| crystal | space group | case | theory | remark | result | expt. |
|---|---|---|---|---|---|---|
| monoclinic ordered Hf₀.₅Ti₀.₅Si₀.₅Ge₀.₅ | Pm | (001)-plane biaxial strain: -1% | r²SCAN | - | electronic DOS in a window of about ±0.2 eV centered on the Fermi energy 0.333 states/eV per atom; elastic strain energy 2.697 meV atom⁻¹; ⟨σ_∥⟩ (tension positive) -2.635 GPa | - |
| B2 FeV | - | - | r²SCAN | doubtful | incompressibility 113 GPa | bulk modulus 176 GPa (ultrasonic pulse-echo) |
| Mn2FeNi | P4/mmm | -1.5% uniaxial strain along [110] | GGA-PBE | - | mean transverse strain ε_trans 0.439 % | - |
| trigonal Al₂NP | P3m1 | - | GGA-PBE | - | incompressibility 111 GPa | - |